Compound	Space group	Case	Functional	Remark	Result	observed
GaIn₂Te₃	#12	(100) face, film thickness 19.2 Å	r²SCAN	-	electronic density of states near the Fermi level (within about 0.2 eV) 0.382 states/eV per atom	-
Nb₂CSb	#166	(11-20) face, film thickness 6.5 Å	BLYP	doubtful: it includes the strain energy of another functional's geometry	surface formation energy 1.30 J m⁻²	-
TiHfSi	#129	-	PBEsol	-	C33 312.8 GPa; C44 95.20 GPa; ν (Hill average) 0.297	-
Cd₂KRbAs₂	#164	(11-20) face, film thickness 4.5 Å	HISS	-	calculated Eg (direct) 2.000 eV	-
Al₅IrFe₄	#123	(110) face, film thickness 6.1 Å	r²SCAN	-	total magnetic moment per atom 1.02 Bohr magnetons per atom	-
Au₄YMg₂Sr	#166	neutral Au antisite on the Mg site, 32-atom supercell	r²SCAN	-	electronic density of states near the Fermi level (within about 0.4 eV) 0.460 states/eV per atom	-
BiTaO4	Cm	(010) surface, 3.9 Å film	WC	-	calculated Eg (direct) 3.325 eV	bulk BiTaO4 (P-1): band gap = 3.06 eV (powder, UV-vis diffuse reflectance)
Cu₂Ag₂TeO₆	-	film, in (010) orientation,, thickness ≈ 9 Å, indices referred to the ordered cell	PBEsol	not the ground state; doubtful	electronic density of states near the Fermi level (within about 0.2 eV) 0.393 states/eV per atom; spin polarization ratio near the Fermi energy -44.66 %	-